Computed values

| Crystal | Symmetry | System | Functional | Remark | Result | measured |
|---|---|---|---|---|---|---|
| hexagonal Y2ScAlO6 | P-6m2 | neutral Li in an interstitial position, 30-site supercell | DFT-LDA | doubtful | total spin moment per cell 0.000 Bohr magnetons; largest on-site spin moment 0.000 Bohr magnetons | - |
| chalcopyrite copper gallium diselenide | I-42d | - | PET-OMAD-S+D3(BJ) (machine-learned potential) | - | average volume per atom 20.8 Å^3/atom | volume 21.76 Å³/atom (293 K, diffraction) |
| WGeSi | P4/mmm | Al substituting for Ge, 1 in 8 | GGA-PBEsol | - | density of electronic states g(E) within roughly 0.4 eV on either side of the Fermi level 0.211 states/eV per atom | - |
| Nb2MoReS8 | Pmm2 | neutral Nb vacancy (site 2 of 2), 24-atom cell, from the pure elements | MACE-MPA-0 (machine-learned potential) | doubtful: it includes the strain energy of another functional's geometry | formation energy E_f 5.26 eV | - |
| CuAl | P4/mmm | (110) surface, 8.2 Å film | EAM (force field) | - | E_surf 1.43 J/m2 | - |
| monoclinic Ga5AlSbAs5 | P2 | - | r²SCAN | - | avg. distance from Sb to its 4 NNs 2.596 angstrom; avg. distance from As to its 4 NNs 2.469 angstrom | - |
| orthorhombic In3PAsSb | Imm2 | (010) facet, t_film = 10.9 Å | PET-OMAD-S (machine-learned potential) | - | E_surf 0.50 J/m2 | - |
| tetragonal Rb2CaH4 | I4/mmm | (001) facet, t_film = 7.3 Å | HSE06@PBE | - | theoretical band gap E_g 4.04 eV | - |
| Te2As2S | C2/m | (010) surface, 5.8 Å film | PET-OMat-S+D3(BJ) (machine-learned potential) | - | E_surf 0.46 J/m2 | - |
| tetragonal TiTaRu2 | P4/mmm | - | GGA-PBE | - | density of electronic states g(E) within roughly 0.2 eV on either side of the Fermi level 0.769 states/eV per atom; mean Fermi speed 3.471 10⁵ m/s | - |
| tetragonal MgMnGe | P4/nmm | (100) facet, t_film = 7.8 Å | GGA-PBE | - | net spin moment 0.81 μ_B/atom | - |
| rhombohedral GaAlPSb | R3m | (11-20) facet, t_film = 4.2 Å | GGA-PBE | - | electron affinity (EA) 3.71 eV | - |